First-principles data

| Crystal | Symmetry | Method | Eg (r2SCAN, no SOC) [eV] | lab value |
|---|---|---|---|---|
| triclinic C15H13IN2OS | P-1 | r²SCAN | 2.38 | - |
| monoclinic Tl2TeO3 | P21/c | r²SCAN | 2.64 | - |
| trigonal CoNaFr2H6 | P-3m1 | r²SCAN | 2.26 | - |
| trigonal SnCs2As2S6 | P-3m1 | r²SCAN | 0.63 | - |
| orthorhombic ScLiSiO4 | Pnma | r²SCAN | 5.29 | - |
| monoclinic LaP5 | P21/m | r²SCAN | 0.10 | - |
| rhombohedral AgCSO3F3 | R-3 | r²SCAN | 3.36 | - |
| α-ZrNCl | Pmmn | r²SCAN | 2.24 | ZrNCl (R-3m): band gap 3.0 eV |